Calculated properties

orthorhombic ZrSiO4 (No. 44) by SevenNet-0+D3(BJ) (machine-learned potential) => cell volume per atom 24.1 Å^3/atom; vs lab value: ZrSiO4 (I41/amd): volume = 10.86 Å³/atom (diffraction)
cubic Al4N3P (No. 215) by PBE0 (remark: doubtful) => calculated minimum vertical band gap 1.389 eV
trigonal ordered Ga0.5Al0.5Bi (No. 156) by SCAN => cell volume per atom 32.1 Å^3/atom
monoclinic Ge2Si4C (No. 8), -2% (010) biaxial strain by PET-OMAD-S (machine-learned potential) => cell volume per atom 17.0 Å^3/atom
B2 YZn (Pm-3m) by GGA-PBE => lattice constant a 3.580 Å, volumetric mass density 5.586 g/cm³, nearest-neighbor distance averaged over all atoms 3.100 Å; vs lab value: a = 3.577 Å
Pb2ZrSnO6 (P4/mmm), at 8 GPa by GGA-PBEsol (remark: doubtful) => m_h* (harmonic average over directions) 0.467 m_e
Cs3Ti2CrF12 (Amm2) by GGA-PBEsol => formation energy from the elements -3.07 eV atom⁻¹
hexagonal AgLaO2 (No. 187), -3% (0001) biaxial strain by PBEsol+D3 (remark: doubtful: it includes the strain energy of another functional's geometry) => E(ε) − E(0) -9.203 meV per atom
rock-salt SnAs (Fm-3m) by GGA-PBEsol => formation energy from the elements -0.10 eV atom⁻¹
trigonal Ge2SbAlSe5 (No. 156), -0.8% (0001) biaxial strain by rev-vdW-DF2 => lattice constant a 3.878 Å, c-axis lattice parameter 16.00 Å, volumetric mass density 5.488 g/cm³, nearest-neighbor distance averaged over all atoms 2.703 Å, shortest center-to-vertex distance in the Ge coordination polyhedron 2.736 Å, longest Ge bond length in the first coordination shell 2.857 Å
Mg3CoF8 (Cmmm) by MACE-MPA-0 (machine-learned potential) => lowest zone-center optical phonon frequency (negative if imaginary) 96.80 cm-1
tetragonal Ni2MnFe2 (No. 107) by GGA-PBEsol (remark: doubtful) => volumetric mass density 8.929 g/cm³, nearest-neighbor distance averaged over all atoms 2.441 Å, lattice constant a 2.446 Å, c-axis lattice parameter 17.66 Å, mean distance d_avg of the 12 nearest atoms from the Mn site 2.453 Å
monoclinic Ga6P4SbAs (No. 8) by r²SCAN => cell volume per atom 21.9 Å^3/atom
cubic PbSnBa2O6 (No. 225), -1.6% (110) biaxial strain by GGA-PBEsol => cell volume per atom 14.5 Å^3/atom
orthorhombic Mo3NbS8 (No. 25), shear strain of +4.5% between the [100] and [001] directions by PBE+D3(BJ) => density of states N(E) averaged over approximately E_F ± 0.4 eV 0.243 states/eV per atom, E(ε) − E(0) 8.876 meV per atom, stress in shear 3.641 GPa
rock-salt ScN, (001) biaxial strain, ε_∥ = -2.25%, ε_⊥ = 0 by HSE06 => calculated band gap E_g 0.78 eV; vs lab value: unstrained ScN (Fm-3m): band gap = 0.9 eV